Calculated properties

formula & symmetry & case & method & remark & result & observed \\
\hline
NaCl-type BrCu & - & - & MACE-MPA-0 (machine-learned potential) & - & bulk modulus 46 GPa & BrCu (F-43m): bulk modulus 36.6 GPa (powder, high-pressure neutron diffraction) \\
hexagonal ordered MnSe$_{0.5}$Te$_{0.5}$ & P$\bar{6}$m2, #187 & - & PET-OMat-S (machine-learned potential) & - & elastic constant C44 21.25 GPa; Poisson's ratio (Hill average) 0.223; longitudinal speed of sound in a polycrystal 3.081 km/s; transverse speed of sound in a polycrystal 1.839 km/s; elastic Debye temperature 219.0 K & - \\
trigonal CaH$_{8}$Mg$_{2}$Sr & P$\bar{3}$m1, #164 & fixed SrMg$_{2}$FeH$_{8}$ cell & HSE03 & - & calculated band gap 0.99 eV & - \\
orthorhombic Ba$_{2}$Hf$_{2}$O$_{5}$S & Pmmm, #47 & 6 GPa & DFT-PBE & - & volume 16.0 Å³/atom & - \\
Cd2ZnSe3 & I-4m2 & +2% biaxial strain in the (001) plane & Stillinger-Weber (force field) & - & volume 26.5 Å³/atom & - \\
tetragonal GeHfO$_{4}$ & P$\bar{4}$m2, #115 & fixed HfVO$_{4}$ cell & DFT-PBE & - & calculated smallest direct gap 0.959 eV & - \\
cubic ordered Al$_{0.25}$In$_{0.75}$P & P$\bar{4}$3m, #215 & - & PET-OMat-S (machine-learned potential) & - & bulk modulus 65 GPa & - \\
monoclinic HfN$_{4}$Si$_{2}$ & Pm, #6 & - & DFT (LDA) & - & lattice constant a 7.688 Å; lattice constant b 3.044 Å; lattice constant c 7.766 Å; density 5.825 g/cm³; mean distance to the nearest neighbour 1.779 Å; β of the conventional cell 114.2 ° & - \\
trigonal Cd$_{2}$Mg$_{2}$Se$_{3}$Te & P3m1, #156 & +1.2% (0001) biaxial strain & SevenNet-0+D3(BJ) (machine-learned potential) & - & volume 29.3 Å³/atom & - \\
TiSi2C3 & P3m1 & - & optB88-vdW & doubtful: it includes the strain energy of another functional's geometry & energy of formation 0.45 eV/atom & - \\
orthorhombic ordered NiGe$_{0.5}$Si$_{0.5}$ & Pmc2$_{1}$, #26 & - & PET-MAD-S 1.6 (machine-learned potential) & - & volume 12.6 Å³/atom & - \\
monoclinic ordered In$_{0.75}$Ga$_{0.25}$N & Pc, #7 & - & DFT-PBEsol & doubtful: the gap is so narrow that the bands may be crossed or inverted & calculated smallest direct gap 0.054 eV & - \\
trigonal Ge$_{2}$Si$_{5}$Sn$_{5}$ & P3m1, #156 & - & DFT (LDA) & - & density of states within about 0.4 eV of the Fermi level 0.170 states/eV per atom & - \\
monoclinic AlFe$_{3}$GeMo$_{3}$ & Pm, #6 & +0.8% (010) biaxial strain & SCAN & - & net moment 0.87 μB/atom & - \\
cubic BaO$_{3}$Zr & Pm$\bar{3}$m, #221 & - & DFT-PBEsol & - & bulk modulus 163 GPa & - \\
hexagonal ordered In$_{0.5}$Al$_{0.5}$N & P$\bar{6}$m2, #187 & - & DFT-r2SCAN & - & lattice constant a 3.557 Å; lattice constant c 4.604 Å; density 5.590 g/cm³; mean distance to the nearest neighbour 2.054 Å & - \\
willemite-II N$_{4}$Si$_{3}$ & I$\bar{4}$3d, #220 & +2% (001) biaxial strain & DFT-PBEsol & doubtful & hole mass (harmonic mean over directions) 1.333 m_e & - \\
rhombohedral C$_{7}$Si$_{6}$Ti & R3m, #160 & under uniaxial strain of +0.75% in the [0001] direction & DFT-PBEsol & - & mean electron mass 1.15 m_e & - \\
tetragonal AgBiO$_{2}$ & P4mm, #99 & - & MACE-MPA-0 (machine-learned potential) & doubtful: it relaxed to a cell whose proportions differ from the given one's by over 8% & energy of formation -0.72 eV/atom & - \\
1T''-NbTe$_{2}$ & - & - & optB86b-vdW & - & density of states within about 0.2 eV of the Fermi level 0.418 states/eV per atom & - \\
monoclinic Mg$_{6}$Se$_{8}$SnZn & C2/m, #12 & under biaxial strain of -3% in the (001) plane, other dimensions fixed & MACE-MPA-0 (machine-learned potential) & - & energy relative to the unstrained cell 18.37 meV/atom; mean in-plane stress, positive in tension -4.854 GPa & - \\
Hg2SSe & P3m1 & - & Stillinger-Weber (force field) & - & volume 26.6 Å³/atom & - \\
ScSn3Si4 & Pm-3m & +1.5% biaxial strain in the (001) plane & DFT-PBE & - & density 4.670 g/cm³; mean distance to the nearest neighbour 2.796 Å; shortest distance from Sc to its first shell of neighbours 2.796 Å; longest distance from Sc to its first shell of neighbours 2.857 Å; strain normal to the (001) plane -0.692 % & - \\
rhombohedral HfO$_{6}$Pb$_{2}$Ti & R3m, #160 & - & DFT-PBE & doubtful & shortest distance from Pb to another atom 2.463 Å & - \\
orthorhombic ordered GaAs$_{0.75}$Sb$_{0.25}$ & Pmm2, #25 & - & PET-OMat-S (machine-learned potential) & - & energy of formation -0.27 eV/atom & - \\
orthorhombic AlAs$_{3}$Ga$_{2}$ & Imm2, #44 & +1% (001) biaxial strain & GLLB-SC & - & mean electron mass 0.08 m_e & - \\
TiTaW6 & Pmmm & - & WC & - & density of states within about 0.2 eV of the Fermi level 0.505 states/eV per atom & - \\
trigonal Cu$_{2}$GaO$_{4}$Sc & P$\bar{3}$m1, #164 & - & DFT-PBEsol & doubtful & hole mass (harmonic mean over directions) 1.044 m_e & - \\
monoclinic ordered AlP$_{0.375}$As$_{0.625}$ & P2, #3 & - & DFT-HSE06 & - & calculated smallest direct gap 2.140 eV & - \\
FeSi-type RuSi & P2$_{1}$3, #198 & - & DFT-PBEsol & - & lowest optical phonon at the zone centre (negative if imaginary) 163.3 cm⁻¹ & - \\
trigonal BeCd$_{2}$Te$_{3}$ & P3m1, #156 & - & DFT-PBEsol & - & lowest optical phonon at the zone centre (negative if imaginary) 25.98 cm⁻¹ & - \\
tetragonal Hf$_{2}$O$_{8}$TiZr & I$\bar{4}$2m, #121 & under uniaxial strain of +2% in the [110] direction & DFT-r2SCAN & - & hole mass (harmonic mean over directions) 1.707 m_e; energy relative to the unstrained cell -0.636 meV/atom; uniaxial stress, positive in tension -0.262 GPa & - \\